| formula | space group | system | method | remark | highest phonon wavenumber at q = 0 (without LO–TO splitting) [cm-1] | expt. |
|---|---|---|---|---|---|---|
| cubic CuGaAl | F-43m | - | HSE | without LO-TO splitting | 256 | - |
| cubic perovskite BaFeO3 | - | (111) biaxial strain, ε = +1.2% | r²SCAN | without LO-TO splitting | 441 | - |
| trigonal LuMn2O6 | P-31m | - | GGA-PBEsol | without LO-TO splitting | 695 | - |
| rhombohedral Cu2YBiO6 | R3 | - | PET-OMat-S (machine-learned potential) | without LO-TO splitting | 507 | - |
| PbGe9Si2 | P3m1 | - | GGA-PBEsol | without LO-TO splitting | 373 | - |
| tetragonal CaRu2Sb2 | I4/mmm | lattice fixed to that of LaRu2Sb2 | GGA-PBEsol | without LO-TO splitting | 253 | - |
| β-V2O5 | P21/m | -1.2% uniaxial strain along [100] | PET-MAD-S 1.6+D3(BJ) (machine-learned potential) | without LO-TO splitting | 1058 | unstrained V2O5 (P21/m): highest zone-centre phonon 1017 cm⁻¹ (powder, Raman spectroscopy) |
| CuC2N3 | Cmcm | - | r2SCAN+D3(BJ) | without LO-TO splitting | 2439 | highest zone-centre phonon 2294 cm⁻¹ (powder, Raman and infrared spectroscopy) |
| tetragonal CeCoGe3 | I4mm | uniaxial [100] strain of +1% | GGA-PBEsol | without LO-TO splitting | 315 | - |
| IrSb | P63/mmc | +1.2% uniaxial strain along [1-100] | HSE | without LO-TO splitting | 190 | - |
| rhombohedral MgCdZn3Te5 | R3m | - | r²SCAN | without LO-TO splitting | 282 | - |
| tetragonal Ba2As | I4/mmm | - | GGA-PBEsol | without LO-TO splitting | 140 | - |